[r2SCAN] inverse perovskite Pr₃InN, (100) slab: E_surf = 1.0 J m-2
[r2SCAN+rVV10] Cs₂Zn₃S₄ in #72: density = 4.34 g/cc, E_hull (compound itself excluded from the hull) = -39 meV/atom, cohesion energy = 3.28 eV/atom; vs experimental value: density = 4.22 g/cm³ (Cs2Mn3S4 type, directly measured density)
[r2SCAN] Sr₂InTaO₆ in #87: total magnetic moment per atom = 0.0 μB/atom
[r2SCAN] MgRuO₄ in #13, N interstitial (remark: may include the filling of a band): binding energy of an extra nitrogen atom to the host lattice = -2.10 eV
[r2SCAN] ZrNi₄In in #216, (111) slab: E_surf = 1.8 J m-2
[r2SCAN+D4] Y₂OS₂ in #14: average volume per atom = 19 Å^3/atom; vs experimental value: volume = 19.20 Å³/atom (293 K, diffraction)
[r2SCAN+rVV10] Ge3TeSe2 in P-3m1, (0001) surface: E_surf = 0.1 J m-2
[HSE06, as a correction to r2SCAN+rVV10] rhombohedral BiAlO₃, (11-20) slab (remark: a learned potential puts a cut that couldn't be used 0.36 J/m² lower): HSE06 ionization potential = 6.88 eV, electron affinity χ of the lowest-energy surface calculated with HSE06 = 2.78 eV